DFT (r2SCAN) run on zinc-blende GaAs in F-43m, (110) surface, 10.0 Å film finished: VBM depth below vacuum = 5.17 eV; vs observed: ionisation energy 5.56 eV ((110) face)